DFT results

titanyl sulfate [#62]; DFT-HSE06 (remark: without LO-TO splitting); highest-frequency Γ mode without LO–TO splitting 1301 1/cm
cinnabar-type mercury selenide [#154]; r2SCAN+rVV10; lattice contribution to the thermal conductivity at room temperature, maximized over direction (Boltzmann equation, r2SCAN functional) 0.80 W/(m K)
monoclinic strontium orthosilicate; Boltzmann equation in r2SCAN; ratio of coherence conductivity κ_c to total lattice thermal conductivity κ_L at room temperature (BTE with the r2SCAN functional) 23.87 %; ratio of κ_L in the most conductive direction to that in the least conductive at room temperature (Boltzmann transport, r²SCAN) 1.54; lowest principal lattice thermal conductivity at room temperature from the phonon Boltzmann equation with r2SCAN force constants 1.48 W/(m K); mean phonon Γ/ω (r2SCAN, 300 K) 3.2 %; average lattice thermal conductivity at room temperature from the Boltzmann transport equation with r2SCAN 1.81 W/(m K)
YPd2O4 [I41/a], (211) surface; DFT-r2SCAN; surface energy γ 1.48 J m⁻²
KSnAs [P63mc]; r2SCAN, for one domain at 0 K; magnitude of d_33 along [001] 0.8 pC/N
hcp cadmium, spin-orbit: if heavy; anisotropic Eliashberg theory in r2SCAN; anisotropic Eliashberg Tc with the r2SCAN functional (incl. SOC correction, if any) 2.7 K
Ga2SiTe [#122]; r2SCAN+rVV10; min. mode Gruneisen parameter at Γ (wavenumbers over 50 cm⁻¹) -1.48; Grüneisen parameter γ of the highest Γ-point mode 1.08; pressure slope dν/dP of the highest-wavenumber Raman band 7.44 cm⁻¹ per GPa; slope of wavenumber versus pressure for the highest mode at the Brillouin zone centre 7.44 cm⁻¹ per GPa; highest Γ-point phonon frequency without LO–TO splitting 412 1/cm; bulk modulus from hydrostatic compression 59 GPa
calcium copper titanate [#204]; r2SCAN+U; mean atomic volume 10.1 Å³ per atom [measured: volume = 10.15 Å³/atom (diffraction)]
half-Heusler ZrPdSn; an independent-particle absorption spectrum (r2SCAN+rVV10, shifted to HSE06's gap); theoretical maximum solar cell efficiency for a film 30 nm thick 7.46 %; theoretical absorption onset offset E_onset − E_g 0.79 eV; birefringence at a wavelength of 589 nm 0.000; refractive index at a wavelength of 589 nm 4.95
Nd6Zn5 [I4/mmm]; DFT-r2SCAN (remark: 4f moments left out; the magnetic order is undecided); highest magnetic moment on any atom 0.13 Bohr magnetons; μ_0M 0.03 T; absolute DOS spin polarization at E_F 3 %; energy gain of the FM state over the most stable alternative spin configuration 2 meV per magnetic atom
Cs2HgSiTe4 [#121]; r2SCANh; high-frequency dielectric constant 5.65; lowest Γ-point optical vibrational wavenumber 27 1/cm; frequency of the highest optical mode at the Γ point (LO–TO splitting included) 369 1/cm
Al5Sb3Te3 [Pmm2]; r2SCANh; static dielectric constant 10.0
Ca3Co4Ge4 [#217]; DFT-r2SCAN; net magnetization 0.00 μ_B/atom
MnV2O5 [#63]; r2SCAN+U; compression modulus 166 GPa
Lu2UO6 [#71]; DFT-r2SCAN; lattice thermal conductivity along the a axis at room temperature from the Boltzmann transport equation with r2SCAN 8.14 W/(m K); lattice thermal cond. κ_latt ∥ b (T = 300 K, r2SCAN, Boltzmann eq.) 8.48 W/(m K); lattice thermal conductivity along the c axis at room temperature (BTE, r2SCAN) 8.19 W/(m K); phonon mean free path at which the normalized cumulative κ_L reaches 0.5 (BTE with r2SCAN, T = 300 K) 24.5 nm; r2SCAN-BTE orientationally averaged lattice thermal conductivity at room temperature in the isotopically pure limit 8.27 W/(m K); Γ_4ph/Γ_total of heat-carrying phonons at room temperature (r2SCAN, BTE) 4.9 %
Cu2CdGeTe2S2 [#5]; DFT-r2SCAN; elastic shear modulus 26 GPa; tensile modulus 67 GPa